Task: estimate the rev-vdW-DF2 result for Ti4WC5 (R-3m, #166) (uniaxial [0001] strain of +2%).
Answer: electronic density of states near the Fermi level (within about 0.2 eV) 0.227 states/eV per atom

Q: What does PBEsol give for epsilon-Fe (remark: without LO-TO splitting)?
A: The ω_max(Γ) is 341 cm⁻¹.

Q: What does r2SCAN give for cubic perovskite BaRuO3 (Pm-3m)?
A: The DOS at EF is 0.241 states/eV per atom, the near-EF spin polarization is -56.64 % and the maximum local spin moment is 1.308 μB.

Task: estimate the PBE result for galena (PbS) ((001) in-plane biaxial strain of -1%).
Answer: total energy per atom referenced to zero strain 2.456 meV atom⁻¹ and average in-plane stress (σxx + σyy)/2 (tensile > 0) -1.471 GPa

Task: estimate the PBE result for LuOs3B2 (P6/mmm, #191) (+1.6% (10-10) biaxial strain, out-of-plane dimension fixed).
Answer: calculated bandgap 0.00 eV
Experimentally, unstrained LuOs3B2 (P6/mmm) has a band gap of 0 eV (a metal, no gap).

Q: What does PBE give for LuSH (P4/nmm, #129) (lattice parameters set to LaSH values)?
A: The conduction-band effective mass is 0.44 m₀.

Task: estimate the PBE0@PBE result for InBN2 (Pmn21).
Answer: calculated bandgap 2.88 eV

Task: estimate the SCAN result for BaPbRu2O6 (Imm2, #44).
Answer: magnetic moment 0.40 μB/atom

Q: What does MACE-MPA-0 (machine-learned potential) give for CuFe5Pt2 (Cmmm, #65)?
A: The modulus of rigidity (Hill average) is 54.65 GPa, the aggregate Young's modulus Y (VRH) is 148.2 GPa, the Poisson's ratio (Hill) is 0.356, the longitudinal wave speed cL in a polycrystal is 4.588 km s⁻¹, the vt (polycrystal) is 2.169 km s⁻¹ and the elastic Debye temperature θD is 308.3 K.

Task: estimate the SevenNet-0+D3(BJ) (machine-learned potential) result for In5Ga3Se5S3 (Pm).
Answer: volume 26.7 Å³ per atom

Task: estimate the EAM (force field) result for Fe4Co3Pt (P4/mmm, #123) (remark: doubtful: it relaxed to a cell whose proportions differ from the given one's by over 8%; without LO-TO splitting).
Answer: ω_max(Γ) 289 cm⁻¹

Task: estimate the PBEsol+D3(BJ) result for TlSbO2 (P4mm, #99) ((001) in-plane biaxial strain of -0.75%).
Answer: total energy per atom referenced to zero strain 1.147 meV atom⁻¹ and average in-plane stress (σxx + σyy)/2 (tensile > 0) -1.414 GPa

Q: What does PBEsol give for MnFe3Pt2Ni2 (Pmmm, #47)?
A: The E_form is -0.06 eV atom⁻¹.

Task: estimate the PET-OMat-S (machine-learned potential) result for SnVN2F2 (Pm, #6).
Answer: minimum optical phonon frequency ω_min at the Γ point (imaginary modes negative) 112.8 cm⁻¹

Q: What does PBE+D3(BJ) give for ordered In0.25Ga0.75Se0.75S0.25 (P3m1, #156) (remark: without LO-TO splitting)?
A: The ω_max(Γ) is 302 cm⁻¹.

Task: estimate the LDA (VWN) result for HfVAlC (P3m1, #156) (P3m1 ordering, 50% unlike pairs) (remark: doubtful: it includes the strain energy of another functional's geometry).
Answer: total energy with respect to the P-3m1 configuration with 0% unlike-atom pairs -1.618 meV atom⁻¹